## indium orthoarsenate (InAsO4) (space group P3121), +2.4% biaxial strain in the (0001) plane, other dimensions held
LDA results
calculated E_gap: 2.29 eV

## Cu2LaO4Y (space group C2/m)
PBE results
calculated E_gap: 2.56 eV

## gallium monotelluride (GaTe), sheet, +2% biaxial strain in its plane
PBEsol results
mean NN distance: 2.564 Å
thickness between the outermost atoms: 4.915 Å
min. Te–1NN distance: 2.687 Å
maximum first-shell Te–neighbour separation r_max: 2.687 Å

## Ge3Si5 (space group Cm), +1.5% uniaxial strain along [100]
Tersoff (force field) results
elastic strain energy: 2.286 meV atom⁻¹
stress along the uniaxial loading direction (positive for tension): 2.333 GPa

## BaHf2O6Sr (space group P4/mmm), -1.5% uniaxial strain along [110], other dimensions held
PET-OMAD-S (machine-learned potential) results
elastic strain energy: 2.943 meV atom⁻¹
stress along the uniaxial loading direction (positive for tension): -4.559 GPa

## HgMgTe3Zn (space group Imm2), -2% biaxial strain in the (001) plane
SCAN results
electron effective mass: 0.08 m0

## Na4BrCl3 (space group Pm-3m), +4.5% biaxial strain in the (001) plane
PET-MAD-S 1.6 (machine-learned potential) results
atomic volume: 24.8 Å3/atom

## MoSe2Te2W (space group P-6m2)
LDA results
remark: doubtful: it includes the strain energy of another functional's geometry
enthalpy of formation: -0.34 eV/atom

## CGeSn2 (space group R3m)
PET-OMat-S (machine-learned potential) results
bulk modulus K: 62 GPa

## GeO6Si2 (space group C222)
PET-OMAD-S+D3(BJ) (machine-learned potential) results
atomic volume: 14.5 Å3/atom

## rocksalt gadolinium(III) nitride, at 8 GPa
PBEsol results
atomic volume: 14.3 Å3/atom
measured: GdN (Fm-3m) at ambient pressure: volume = 15.62 Å³/atom (diffraction)

## GaInLa2O6 (space group R3)
PBEsol results
polycrystalline shear modulus in the Voigt-Reuss-Hill approximation: 35.23 GPa
modulus of elasticity (Hill average): 97.30 GPa
elastic stiffness coefficient c11: 220.6 GPa
elastic stiffness coefficient c12: 140.6 GPa
elastic stiffness coefficient c13: 92.78 GPa

## copper dioxide (CuO2) (space group P42/mnm)
PBE results
remark: doubtful
enthalpy of formation: -0.08 eV/atom

## FeNi3 (space group R-3m), +1.5% biaxial strain in the (0001) plane
PBEsol results
average DOS within approximately ±0.2 eV of the Fermi level: 1.229 states/eV per atom
mean Fermi velocity ⟨v_F⟩: 2.616 10⁵ m/s
spin polarization P close to the Fermi level: -69.38 %
maximum spin magnetic moment on a single atom: 2.462 μ_B
elastic strain energy: 6.298 meV atom⁻¹
mean in-plane stress σ_∥ (positive = tensile): 6.162 GPa
measured: unstrained FeNi3 (phase not stated): ordered moment = 2.97 μB (for Fe, ordered alloy, order about 0.9 assumed, neutron diffraction)

## CaCoNiP2 (space group I-4m2)
PBEsol results
average DOS within approximately ±0.2 eV of the Fermi level: 0.710 states/eV per atom
spin polarization P close to the Fermi level: -29.07 %
maximum spin magnetic moment on a single atom: 0.511 μ_B

## PbZnH4 (space group P4/mmm)
MACE-MPA-0 (machine-learned potential) results
remark: doubtful: it relaxed to a cell whose proportions differ from the given one's by over 8%
enthalpy of formation: 0.46 eV/atom

## AlCoIrTi (space group P4mm)
PBEsol results
enthalpy of formation: -0.74 eV/atom

## tantalum(V) oxide (Ta2O5) (space group Cmmm)
MACE-MPA-0+D3(BJ) (machine-learned potential) results
remark: doubtful
structural energy difference relative to the Pmm2 form: -21.38 meV atom⁻¹

## CdMnSSe (space group Cm)
PBEsol results
remark: doubtful: the gap is so narrow that the bands may be inverted
electron effective mass: 0.06 m0

## MgZn2O3 (space group Cmc21), -0.8% uniaxial strain along [010]
LDA results
calculated lowest direct bandgap: 1.318 eV
measured: MgZn2O3 (alloy, P63mc): band gap = 3.99 eV (film, optical transmission)

## AgCuF2 (space group P4/mmm)
SevenNet-l3i5 (machine-learned potential) results
atomic volume: 14.2 Å3/atom

## Al2PSb (space group R3m)
PBE results
enthalpy of formation: -0.31 eV/atom

## HfO6PbSr2 (space group Fm-3m)
r2SCAN results
D_calc: 7.547 g cm⁻³
mean NN distance: 2.230 Å
a-axis lattice constant: 8.331 Å
mean bond length between the Hf site and its 6 nearest neighbours: 2.040 Å

## Co3Fe2Ni (space group P3m1)
LDA results
magnetic moment per atom: 1.74 μB per atom